Simulation summary

crystal, symmetry, system, experimental value, method, result
α-germanium, -, -, "Poisson's ratio 0.28, microindentation hardness 800 kgf/mm², or 7.85 GPa (single crystal), longitudinal speed of sound 5400 m/s, or 5.4 km/s, transverse speed of sound 3.207 km/s (cubic, 0 K), Debye temperature 374 K (diamond, 300 K)", LDA, Poisson's ratio (Hill average) 0.197; Vickers hardness (empirical estimate) 8.334 GPa; longitudinal speed of sound in a polycrystal 5.150 km/s; transverse speed of sound in a polycrystal 3.162 km/s; elastic Debye temperature 371.7 K
LaB6 (lanthanum hexaboride), "Pm-3m, no. 221", on the lattice of YB6, "unstrained LaB6 (Pm-3m): Poisson's ratio 0.2, Debye temperature 491 K (single crystal, overall value for both sublattices, single-crystal X-ray diffraction)", GGA-PBEsol, Poisson's ratio (Hill average) 0.218; longitudinal speed of sound in a polycrystal 8.969 km/s; transverse speed of sound in a polycrystal 5.386 km/s; elastic Debye temperature 832.2 K
Ag (elemental silver), "Fm-3m, no. 225", -, "Poisson's ratio 0.37 (polycrystal, 295 K), longitudinal speed of sound 3.65 km/s (polycrystal, 295 K), transverse speed of sound 1.59 km/s (293 K, isotropic solid), Debye temperature 215 K (fcc)", GGA-PBEsol, Poisson's ratio (Hill average) 0.363; longitudinal speed of sound in a polycrystal 3.948 km/s; transverse speed of sound in a polycrystal 1.828 km/s; elastic Debye temperature 240.0 K
cubic diamond (carbon), -, -, "Poisson's ratio 0.07 (diamond, indenter), hardness 8000 kgf/mm², or 78.45 GPa (diamond), longitudinal speed of sound 18000 m/s (diamond, average value), transverse speed of sound 12.8 km/s (diamond), Debye temperature 2230 K (compiled low-temperature limit)", r2SCAN+rVV10, Poisson's ratio (Hill average) 0.069; Vickers hardness (empirical estimate) 83.03 GPa; longitudinal speed of sound in a polycrystal 18.32 km/s; transverse speed of sound in a polycrystal 12.47 km/s; elastic Debye temperature 2274 K
cubic strontium chloride, -, -, "Poisson's ratio 0.313 (fluorite, single crystal, 300 K, isotropic Hill average from single-crystal elastic constants, ultrasonic pulse), longitudinal speed of sound 4.152 km/s (fluorite, single crystal, 300 K, isotropic Hill average from single-crystal elastic constants, ultrasonic pulse), transverse speed of sound 2.173 km/s (fluorite, 298 K, isotropic Hill average from single-crystal constants, Brillouin scattering elastic constants), Debye temperature 238.4 K (fluorite, 300 K, from elastic constants, Hill average from single-crystal constants)", r²SCAN, Poisson's ratio (Hill average) 0.321; longitudinal speed of sound in a polycrystal 4.355 km/s; transverse speed of sound in a polycrystal 2.235 km/s; elastic Debye temperature 243.9 K
Cd1 In1 Li2, "Fm-3m, no. 225", at 2 GPa, -, LDA, Poisson's ratio (Hill average) 0.248; longitudinal speed of sound in a polycrystal 4.062 km/s; transverse speed of sound in a polycrystal 2.350 km/s; elastic Debye temperature 306.8 K
HgF2 (mercury(II) fluoride), "Fm-3m, no. 225", -, -, r²SCAN, Poisson's ratio (Hill average) 0.411
elpasolite cesium sodium yttrium chloride, -, -, -, GGA-PBEsol, Poisson's ratio (Hill average) 0.269; longitudinal speed of sound in a polycrystal 3.375 km/s; transverse speed of sound in a polycrystal 1.898 km/s; elastic Debye temperature 202.1 K